BEEF-vdW run on GeP [R3m, #160], sheet, N = 4 layers finished: calculated electronic band gap = 0.29 eV [expt.: bulk GeP (C2/m): band gap = 0.9 eV]
HSE06 run on TiAgAl2 [P4mm, #99], (110) face, film 6.3 angstroms in thickness (remark: doubtful: it includes the strain energy of another functional's geometry) finished: surface energy = 1.31 J/m²